N20 Zr19(120) surface (space group I4/m) by r2SCAN → surface formation energy 1.6 J/m²
K4CuAgBi2 (space group C2/m) by r2SCAN+rVV10 → net spin moment 0.0 μB per atom
Cu2Si2O5 (space group P2/c) by HSE06 → volume 16 Å³/atom
calcium thioaluminate (CaAl₂S₄) (space group Fddd), (131) face by r2SCAN → surface formation energy 0.5 J/m²
Pb1 Sn1 Te2 (space group P4/mmm) by r2SCAN+rVV10 → mass density 7.31 g/cm3, energy relative to competing phases 8 meV per atom, cohesive energy per atom 3.27 eV/atom
iron sesquioxide (Fe₂O₃) (space group Cmc2₁) by r2SCAN+U → bulk modulus B 58 GPa [lab value: Fe2O3 (corundum type (alpha), R-3c): bulk modulus 207 GPa (single crystal, single-crystal XRD compression)]
Cd8 Se1 Te7 (space group F4̄3m), Cuᵢ defect by r2SCAN+rVV10 (remark: in a cell of 16 atoms, may include the filling of a band) → binding energy of a single interstitial Cu atom -1.95 eV
Al1 As1 Be2 Ga1 Sb1 Te2 (space group R3m) by r2SCAN+rVV10 → net spin moment 0.0 μB per atom
C2 N4 Sr3 Te1 (space group Pnnm) by HSE06 → volume 21 Å³/atom
w-boron nitride by r2SCAN → mass density 3.49 g/cm3, cohesive energy per atom 6.79 eV/atom [lab value: density 3.48 g/cm³ (wurtzite, 300 K); BN (F-43m): cohesive energy 6.76 eV per atom (with the zero-point energy taken out)]
Ni4 Sc1 Sn1(311) surface (space group F4̄3m), nonmagnetic calculation by r2SCAN → surface formation energy 1.8 J/m²
Cs3 F3 K2 O8 Sr2 Ta2 (space group P2₁/c) by PBE0 → enthalpy of formation -2.8 eV/atom
Al2 C35 O1 Si34 (space group Pm) by derived from HSE06, and from the study of doping limits (r2SCAN, against HSE06's band edges) → Fermi energy range ΔE_F between the two doping limits 0.79 eV
Pd9 Si2 Zn9 (space group P2/m) by r2SCAN → elastic shear modulus 48 GPa, Young's modulus 130 GPa
4Ha-tantalum(IV) selenide by r2SCAN+rVV10 (remark: the magnetic order is undecided) → largest atomic magnetic moment 0.40 μ_B, volume magnetization μ_0M 0.14 T, absolute spin polarisation at the Fermi level 38 %, energy of the lowest non-ferromagnetic order relative to the ferromagnetic state 2 meV per magnetic atom
As7 Cd12 Te2 (space group C2/m) by r2SCAN → volume 28 Å³/atom
CaBeI4 (space group P21/c), (010) surface by r2SCAN+rVV10 → surface formation energy 0.2 J/m²
caesium-I(310) surface by r2SCAN+rVV10 → vacuum work function 2.0 eV [lab value: Cs (A2 (bcc), Im-3m): work function 1.94 eV (photoelectric)]
barium fluorotitanate (BaTiF₆) (space group R3̄m) by r2SCAN → theoretical band gap 5.0 eV
O6 Sr2 W1 (space group P2₁/c) by HSE06 → volume 16 Å³/atom
B2 Cs1 In1 N2 (space group R3̄m) by r2SCAN+rVV10 → enthalpy of formation -1.0 eV/atom
lanthanum diselenide (LaSe₂) (space group P2₁/c), Hᵢ defect by the study of a defect (r2SCAN, against HSE06's band edges) → defect formation energy (DFE) with E_F at the center of the band gap, under defect-favoring growth conditions 1.70 eV
Ni4 Sn1 Y1(201) surface (space group Cmmm), nonmagnetic calculation by r2SCAN → vacuum work function 4.1 eV
Li2 Mg1 Ni3 O8 (space group R3̄m) by r2SCAN → net spin moment 0.0 μB per atom